crystal  space group  system  theory  result  measured
Bi2S3  R-3m  +1.5% biaxial strain in the (0001) plane, other dimensions held  optB88-vdW  calculated band gap 0.5 eV  unstrained Bi2S3 (Pnma): band gap 1.3 eV (direct)
FeSi-type OsSi  -  -  PBE  volume 14 Å³ per atom  volume 13.22 Å³/atom (diffraction)